compound  symmetry  theory  result  measured
BaHo2ZnO5  Pnma  LDA  unit-cell edge length a 12.071 Å; b lattice parameter 5.591 Å; unit cell dimension c 6.908 Å  a = 12.348, b = 5.715, c = 7.074 Å (diffraction, on the paper's own axes)
orthorhombic Ni4B3  -  HSE06+D3  unit-cell edge length a 11.715 Å; b lattice parameter 2.928 Å; unit cell dimension c 6.433 Å  a = 11.954, b = 2.982, c = 6.568 Å (diffraction, on the paper's own axes)
alpha-P4S3  -  r2SCAN+D3  unit-cell edge length a 10.430 Å; b lattice parameter 9.558 Å; unit cell dimension c 13.691 Å  a = 10.456, b = 9.548, c = 13.625 Å (diffraction, on the paper's own axes)
Cu2CdSiS4  Pmn21  rVV10  unit-cell edge length a 7.701 Å; b lattice parameter 6.521 Å; unit cell dimension c 6.321 Å  a = 7.6, b = 6.48, c = 6.25 Å (diffraction, on the paper's own axes)
pyrite-type SiAs2  -  BEEF-vdW  unit-cell edge length a 6.127 Å  a = 6.023 Å (diffraction)
alpha-CuInSe2  -  PBEsol  unit-cell edge length a 5.766 Å; unit cell dimension c 11.599 Å  a = 5.773, c = 11.55 Å (chalcopyrite, 300 K)
rock-salt RbH  Fm-3m  AM05  unit-cell edge length a 6.032 Å  a = 6.052 Å (rock-salt)
hexagonal Sc5Si3  P6_3/mcm  revPBE  unit-cell edge length a 7.940 Å; unit cell dimension c 5.873 Å  a = 7.861, c = 5.812 Å (Mn5Si3 type)